First-principles data

When Ni2Ta (Fd-3m, #227) is calculated with DFT (PBEsol), the ΔHf is -0.27 eV atom⁻¹. We ran r2SCAN meta-GGA on BiPdEr (F-43m, #216) and found that its magnetization M is 0.96 μ_B/atom. We ran revM11 on ZrMgN2 (I41/amd, #141) (-3% biaxial strain in the (001) plane) and found that its theoretical band-gap energy is 6.89 eV. When GaCd2LiS4 (I-42m, #121) (-3% biaxial strain in the (001) plane) is calculated with DFT (PBEsol) (remark: without LO-TO splitting), the highest Γ-point phonon frequency is 377 cm⁻¹. We ran r2SCAN meta-GGA on W5Nb (P-3m1, #164) and found that its DOS within ~0.2 eV of EF is 0.345 states/eV per atom, its isotropically averaged Drude plasma energy is 7.181 eV, its Drude ħω_p (ab-plane component) is 7.208 eV, its ħω_p,c is 7.124 eV, its direction-averaged resistivity scaling figure of merit (ρ0λ) is 9.426 10⁻¹⁶ Ω m² and its resistivity–mean free path product in the basal plane is 9.448 10⁻¹⁶ Ω m². When ZnK2GeCl6 (R3, #146) is calculated with DFT (PBEsol) (remark: without LO-TO splitting), the highest Γ-point phonon frequency is 344 cm⁻¹. When In2Y6O (Fm-3m, #225) is calculated with PET-OMAD-S (machine-learned potential), the cell volume per atom is 24.4 Å³/atom. We ran HSE06 hybrid DFT on B4NPAs2 (Pm) and found that its theoretical smallest direct gap is 0.937 eV and its mh* (harmonic average over directions) is 0.299 mₑ. We ran MS-PBEl on TlK2AsCl6 (R3, #146) and found that its theoretical band-gap energy is 2.68 eV. We ran DFT (PBEsol) on InAg3Sr2 (Cm, #8) and found that its ΔHf is -0.32 eV atom⁻¹. When Hg2Zn2Se3Te (Cm) is calculated with r2SCAN meta-GGA, the lowest optical phonon frequency at Γ (imaginary shown as negative) is 20.14 cm⁻¹. When rubidium azide (R-3m, #166) is calculated with mBJ, the theoretical smallest direct gap is 6.012 eV. We ran PET-MAD-S 1.6 (machine-learned potential) on Au4ZrHfMg2 (P4/mmm, #123) and found that its Hill shear modulus is 18.80 GPa, its modulus of elasticity (Hill average) is 52.60 GPa, its C11 is 121.6 GPa, its C12 is 63.34 GPa, its C13 is 78.03 GPa and its C33 is 99.57 GPa. When RuLaAsO (P4/nmm, #129) is calculated with vdW-DF-C09 (remark: doubtful: it includes the strain energy of another functional's geometry), the ΔHf is -1.96 eV atom⁻¹. When MoCs2OF5 (I4mm, #107) (-3.6% biaxial strain in the (001) plane) is calculated with PET-OMat-S+D3(BJ) (machine-learned potential), the lowest optical phonon frequency at Γ (imaginary shown as negative) is 49.71 cm⁻¹. When HfLi2K2Te4 (C222, #21) is calculated with r2SCAN+D3(BJ)-ATM, the theoretical smallest direct gap is 1.981 eV. When MoTiHf2N4 (P2/m, #10) is calculated with MACE-MPA-0 (machine-learned potential), the compression modulus is 246 GPa. We ran rVV10 on sulfur (P3221, #154) (+1.5% uniaxial strain along [0001], other dimensions held) (remark: doubtful: it relaxed to a cell whose proportions differ from the given one's by over 8%) and found that its lowest optical phonon frequency at Γ (imaginary shown as negative) is 13.84 cm⁻¹. When Al3RuNb2 (P63/mmc, #194) is calculated with DFT (PBEsol), the DOS within ~0.4 eV of EF is 0.655 states/eV per atom, the Hill shear modulus is 94.45 GPa, the modulus of elasticity (Hill average) is 240.7 GPa, the C11 is 293.5 GPa, the C12 is 100.8 GPa and the C13 is 133.4 GPa. We ran PBEsol+D3 on potassium lanthanum sulfide (R-3m, #166) (-3% uniaxial strain along [1-100]) (remark: without LO-TO splitting) and found that its highest Γ-point phonon frequency is 248 cm⁻¹. We ran TASK on Au3Li3HF5 (Cm, #8) (remark: doubtful) and found that its mh* (harmonic average over directions) is 2.506 mₑ. We ran r2SCAN meta-GGA on Ni2Nb2GeSi (P4mm, #99) and found that its c-axis resistivity–mean free path product is 6.900 10⁻¹⁶ Ω m². We ran optB88-vdW on Pd2In4MgSr (Immm, #71) (remark: doubtful: it includes the strain energy of another functional's geometry) and found that its ΔHf is -0.52 eV atom⁻¹. When CuAg2SbTe4 (I-42m, #121) (-1% uniaxial strain along [100]) is calculated with DFT (PBEsol), the DOS within ~0.2 eV of EF is 0.450 states/eV per atom, the E_strain is 0.224 meV atom⁻¹ and the uniaxial stress (+ tensile, − compressive) is -0.226 GPa. When Zn3Hg3Se4Te2 (Cm, #8) (at 0.5 GPa) is calculated with r2SCAN meta-GGA, the cell volume per atom is 27.7 Å³/atom. When Pt8RuFe3 (C2/m, #12) is calculated with DFT (PBEsol) (remark: not the ground state), the compression modulus is 259 GPa. When alpha-tungsten carbide is calculated with r2SCAN meta-GGA, the cell volume per atom is 10.4 Å³/atom. Experimentally, it has a volume of 10.38 Å³/atom (300 K, diffraction). When Ir2MoSi2 (P-3m1, #164) is calculated with r2SCAN meta-GGA, the basal-plane ρe-ph at room temperature is 24.76 μΩ cm, the c-axis electron-phonon resistivity at room temperature is 28.64 μΩ cm, the EPC constant λ is 0.736 and the average distance an electron travels between collisions at room temperature is 3.737 nm. When Sr2TiSnO6 (I4/m) is calculated with DFT (PBEsol), the ΔHf is -2.78 eV atom⁻¹. When Co2TaB2 (I4/mmm, #139) (-0.75% biaxial strain in the (110) plane) is calculated with HSE03, the lowest optical phonon frequency at Γ (imaginary shown as negative) is 154.1 cm⁻¹. When Ni2TiLa (Amm2, #38) is calculated with GAM, the ΔHf is 0.02 eV atom⁻¹. We ran DFT (PBEsol) on Ta2V2CN (Pm) and found that its longitudinal acoustic velocity (polycrystalline average) is 6.254 km s⁻¹, its polycrystalline transverse sound velocity is 3.498 km s⁻¹ and its elastic Debye temperature θD is 506.6 K.